DFT results

When TaNbAsP (Imm2) (+1.5% biaxial strain in the (001) plane) is calculated with r²SCAN+rVV10, the average electron speed at the Fermi level is 3.560 10⁵ m/s.
We ran PBE+U on AgCoSbF6 (P42nm) and found that its total magnetic moment per atom is 0.33 μB/atom.
We ran PBEsol on Lu2O3 (#115) and found that its second-order elastic constant C33 is 233.1 GPa, its second-order elastic constant C44 is 25.87 GPa, its ν (Hill average) is 0.328, its isotropic aggregate VP is 4.551 km s⁻¹, its transverse wave speed cT in a polycrystalline solid is 2.300 km s⁻¹ and its elastic Debye temperature θD is 315.3 K. Experiment gives Lu2O3 (Mn2O3 type, Ia-3) a Poisson's ratio of 0.287 (polycrystal, 293 K, 96% dense, resonance), a longitudinal speed of sound of 5.073 km/s (polycrystal, 293 K, 96% dense, resonance), a transverse speed of sound of 2.772 km/s (polycrystal, 293 K, 96% dense, resonance) and a Debye temperature of 376.1 K (polycrystal, 293 K, from elastic constants, 96% dense).
When NbMnB (#189) is calculated with PBE, the computed band gap is 0.00 eV.
We ran PBEsol on Co3Ni2Si10 (Immm) (+1.5% biaxial strain in the (001) plane) and found that its D(E) averaged from about 0.4 eV below to about 0.4 eV above EF is 0.219 states/eV per atom, its strain energy per atom is 5.897 meV/atom and its average in-plane stress (σxx + σyy)/2 (tensile > 0) is 4.750 GPa.
We ran CHGNet 0.3.0 (machine-learned potential) on t-HfO2 (+2% biaxial (001) strain at constant perpendicular cell length) (remark: without LO-TO splitting) and found that its ω_max(Γ) is 582 1/cm. When unstrained HfO2 (P21/c) is measured, the highest zone-centre phonon is 773 cm⁻¹ (Raman scattering).
We ran PBE on SrCuO2 (Cmcm) and found that its a is 3.650 Å, its b lattice parameter is 16.20 Å, its cell parameter along the c axis is 3.993 Å, its mass density is 5.155 g/cm³, its average distance from each atom to its closest neighbor is 2.050 Å and its minimum first-shell coordination distance d_min of O is 1.905 Å. Experimentally, SrCuO2 (Cmcm) has a = 3.577, b = 16.342, c = 3.918 Å (orthorhombic zigzag-chain, single crystal, Cmcm setting, on the paper's own axes) and a density of 5.32 g/cm³ (single crystal, X-ray density).
We ran PBEsol on CsCuH2O2 (#5) (remark: doubtful) and found that its directionally averaged hole effective mass (harmonic mean) is 6.079 m_0.
We ran PET-MAD-S 1.6+D3(BJ) (machine-learned potential) on InSbI6 (#146) (remark: without LO-TO splitting) and found that its ω_max(Γ) is 171 1/cm.
We ran r²SCAN+D3(BJ) on zinc-blende AlSb and found that its computed band gap is 1.50 eV. Experimentally, it has a band gap of 1.68 eV (27 K).
When NaLiS2 (#156) ((0001) in-plane biaxial strain of -0.75%) is calculated with GW (G0W0@PBE), the computed band gap is 2.66 eV.
We ran LDA on tsumoite (BiTe) ((0001) in-plane biaxial strain of -1.5%) (remark: doubtful: the gap is so narrow that the bands may be crossed or inverted) and found that its computed smallest valence-to-conduction band gap at the same k-point is 0.019 eV.
When ScSi2NbO8 (#119) (lattice fixed to that of LuSi2NbO8) is calculated with PBEsol, the directionally averaged hole effective mass (harmonic mean) is 2.279 m_0.
When TaCoW2 (#216) ((001) in-plane biaxial strain of +3%) is calculated with PBEsol (remark: not the ground state), the total magnetic moment per atom is 0.39 μB/atom.
When KF (#225) (P = 7.5 GPa) is calculated with PBEsol (remark: doubtful), the directionally averaged hole effective mass (harmonic mean) is 2.598 m_0.
When SnGe2SiO8 (#47) (+1.5% biaxial (001) strain at constant perpendicular cell length) is calculated with PBE (remark: without LO-TO splitting), the ω_max(Γ) is 813 1/cm.
When Ti3MoCN3 (#38) ((001) in-plane biaxial strain of -2%) is calculated with PBEsol, the a is 2.935 Å, the b lattice parameter is 5.878 Å, the cell parameter along the c axis is 8.616 Å, the mass density is 6.560 g/cm³, the average distance from each atom to its closest neighbor is 2.053 Å and the minimum first-shell coordination distance d_min of Mo is 2.072 Å.
When Cu6FeGeS8 (#216) (P = 20 GPa) is calculated with LDA, the total magnetic moment per atom is 0.00 μB/atom.
We ran PBEsol on Cs2LiInCl6 (#123) (+1.6% biaxial (001) strain at constant perpendicular cell length) (remark: doubtful: the differences between the cells may be largely numerical noise or rounding) and found that its electron band mass is 0.62 m_0.
We ran MACE-MPA-0 (machine-learned potential) on CuGaSi2O6 (#15) and found that its polycrystalline shear modulus in the Voigt-Reuss-Hill approximation is 24.80 GPa and its Young's modulus (Voigt–Reuss–Hill average) is 64.63 GPa.
When PdMoTe4 (P-3m1) (at 0.5 GPa) is calculated with rev-vdW-DF2, the mean atomic volume is 25.1 Å3/atom.
We ran revPBE on Ba2TiPbO6 (#123) (remark: doubtful: it includes the strain energy of another functional's geometry) and found that its formation energy is -2.15 eV per atom.
When Al5As4Sb (Cm) is calculated with GFN1-xTB (tight binding), the mean atomic volume is 22.3 Å3/atom.
We ran vdW-DF on MgCdGe2O6 (#146) (remark: doubtful: it includes the strain energy of another functional's geometry) and found that its formation energy is -1.76 eV per atom.
We ran PBEsol on rock-salt ScN (+3% biaxial (001) strain at constant perpendicular cell length) and found that its strain energy per atom is 29.37 meV/atom and its average in-plane stress (σxx + σyy)/2 (tensile > 0) is 13.17 GPa.
When Co4GeSi3 (#4) (+1.2% strain applied along the [010] axis) is calculated with r2SCAN, the a is 5.266 Å, the b lattice parameter is 6.070 Å, the cell parameter along the c axis is 5.888 Å, the mass density is 6.928 g/cm³, the average distance from each atom to its closest neighbor is 2.278 Å and the minimum first-shell coordination distance d_min of Co is 2.266 Å.
We ran r2SCAN on NbSiCSn (#8) and found that its D(E) averaged from about 0.4 eV below to about 0.4 eV above EF is 0.413 states/eV per atom.
We ran PBEsol on Ag11CuSn4 (Fmm2) (remark: doubtful: it includes the strain energy of another functional's geometry) and found that its formation energy is -0.02 eV per atom.
We ran GFN1-xTB (tight binding) on SiC7 (#187) and found that its mean atomic volume is 10.2 Å3/atom.
We ran PBE on ScIn2AlN4 (P4mm) (+2.4% uniaxial strain along [110]) (remark: doubtful) and found that its directionally averaged hole effective mass (harmonic mean) is 0.699 m_0.
When CdMnTe2 (#8) (-1.5% strain applied along the [100] axis) is calculated with PBE, the mean atomic volume is 33.7 Å3/atom.
When cubic ZnS is calculated with PET-OMAD-S (machine-learned potential), the polycrystalline shear modulus in the Voigt-Reuss-Hill approximation is 33.32 GPa, the Young's modulus (Voigt–Reuss–Hill average) is 87.18 GPa, the second-order elastic constant C11 is 102.3 GPa, the second-order elastic constant C12 is 62.50 GPa and the second-order elastic constant C44 is 47.03 GPa. When ZnS (F-43m) is measured, the shear modulus is 31.5 GPa (sphalerite, 298 K, isotropic average), the Young's modulus is 74.5 GPa (Cleartran), the C11 is 102 GPa (sphalerite, single crystal, 298 K), the C12 is 62.7 GPa (zinc blende) and the C44 is 43.6 GPa (sphalerite, single crystal, 298 K).